## GeIn2O7Si (Cm, #8)
PBE results
electron effective mass m*: 0.29 m_0

## AgAuCr (Cmcm, #63)
PBE results
highest spin moment of any atom: 3.580 μB

## Ge2SiN4 (Cc), +3.6% shear strain between [100] and [010]
optB86b-vdW results
calculated min. direct gap: 2.353 eV

## ordered Zr0.25Ti0.75O2 (C222, #21), +2.4% equibiaxial strain in (010)
HSE03 results
calculated bandgap: 3.27 eV

## CV2 (P-3m1, #164)
PBEsol results
volume: 10.6 Å³ per atom
expt.: CV2 (Pbcn): volume 10.99 Å³/atom (diffraction)

## AlCo2Fe (Fm-3m, #225)
PBEsol results
average band velocity magnitude at E_F: 5.974 10⁵ m/s
highest spin moment of any atom: 2.689 μB
expt.: CoFe0.5Al0.5 (Pm-3m): ordered moment 2.68 μB (film, 10 nm, for Fe, 300 K, XMCD sum rules)

## CrWN2 (P-3m1), -2% uniaxial strain along [0001]
revTPSS results
remark: doubtful
calculated bandgap: 0.00 eV

## NbMoN2 (Pmm2), -3.6% biaxial strain in the (001) plane, other dimensions held
PBEsol results
DOS within ~0.2 eV of E_F: 0.343 states/eV per atom
strain energy: 84.41 meV/atom
average in-plane normal stress (+ tensile, − compressive): -39.12 GPa

## Mg3Y2Bi4 (P-43m)
r2SCAN results
D_calc: 5.395 g/cc
average distance from each atom to its closest neighbor: 2.990 angstrom
a: 6.942 angstrom
⟨d_NN⟩ (Bi site, 5-fold coordination): 3.000 angstrom

## ordered GaP0.5As0.5 (Ima2, #46)
PBE results
formation enthalpy: -0.40 eV per atom

## Al5Cu2NiRh2 (C2/m, #12)
RPBE results
volume: 14.4 Å³ per atom

## BiMn2O6Sc (R3, #146), -2.4% equibiaxial strain in (0001)
LDA results
net spin moment: 0.80 μB per atom

## BN2Sb (Pmma, #51)
r2SCAN+rVV10 results
remark: doubtful: it includes the strain energy of another functional's geometry
formation enthalpy: 0.21 eV per atom

## cubic BaNbO3
AM05 results
volume: 13.6 Å³ per atom
expt.: volume 13.18 Å³/atom (diffraction)

## δ2-MoN, under 5 GPa
r2SCAN+rVV10 results
DOS within ~0.2 eV of E_F: 0.446 states/eV per atom
average band velocity magnitude at E_F: 7.276 10⁵ m/s

## Hf2Te8VZr (P-3m1, #164)
MACE-MPA-0 (machine-learned potential) results
remark: doubtful: it includes the strain energy of another functional's geometry
formation enthalpy: -0.69 eV per atom

## Hg4SSeTe2 (P3m1, #156)
PBEsol results
formation enthalpy: -0.17 eV per atom

## Pb6SnSe7 (I4/mmm)
PBE results
elastic stiffness c33: 116.2 GPa
elastic stiffness c44: 17.35 GPa
ν_H: 0.255
speed of sound (longitudinal, polycrystalline): 3.308 km s⁻¹
S-wave velocity of the polycrystalline material: 1.897 km s⁻¹
Θ_D (elastic): 202.5 K

## BrCl2CsPb perovskite (P4/mmm, #123), +2.4% equibiaxial strain in (100)
GW (G0W0 from PBE) results
calculated bandgap: 3.15 eV
expt.: unstrained BrCl2CsPb (alloy, Pnma): band gap 2.88 eV

## AlLu2O6Sc (P4/mmm, #123)
MACE-MPA-0 (machine-learned potential) results
remark: without LO-TO splitting
ω_max(Γ): 857 cm-1

## NbY (R-3m, #166)
PBEsol results
DOS within ~0.2 eV of E_F: 1.247 states/eV per atom
average band velocity magnitude at E_F: 4.536 10⁵ m/s
energy per atom referenced to the Cm structure: 185.7 meV/atom

## BiGeSb3Se7 (P3m1, #156)
LDA results
remark: without LO-TO splitting
ω_max(Γ): 209 cm-1

## Cd2O4SnZn (Pmm2, #25)
LDA results
hole eff. mass (directional harmonic avg.): 3.957 m_0

## Li2NbO6Ta (P4/mmm, #123)
PBEsol results
volume: 12.1 Å³ per atom

## HfNiSi2 (Pmm2, #25), under 10 GPa
PBEsol results
DOS within ~0.4 eV of E_F: 0.396 states/eV per atom

## Ca2O6ScV (I4/m, #87)
SevenNet-0 (machine-learned potential) results
volume: 11.8 Å³ per atom

## GeHfO8Si2 (I-4m2, #119)
PBEsol results
remark: doubtful: it includes the strain energy of another functional's geometry
formation enthalpy: -2.60 eV per atom

## AsGaIn3N3 (P3m1, #156), +1% equibiaxial strain in (11-20)
SevenNet-0 (machine-learned potential) results
remark: doubtful: it relaxed to a cell whose proportions differ from the given one's by over 8%; without LO-TO splitting
ω_max(Γ): 482 cm-1

## PtPdZn2 (Pmmm)
PBEsol results
distance from Pt to its farthest first-shell neighbor: 2.848 angstrom

## GeIn2S2Te2, 2D sheet
PBE results
calculated bandgap: 0.00 eV

## P2Pb2S7 (C2, #5), under uniaxial strain of +1% in the [001] direction, other dimensions fixed
PBE results
remark: doubtful: it relaxed to a cell whose proportions differ from the given one's by over 8%
hole eff. mass (directional harmonic avg.): 1.084 m_0
strain energy: 0.453 meV/atom
applied uniaxial stress (σ > 0 for tension): 0.507 GPa

## Sc5In2N7 (C2/m), C2/m order with 38% unlike pairs
PBE0 results
calculated min. direct gap: 3.016 eV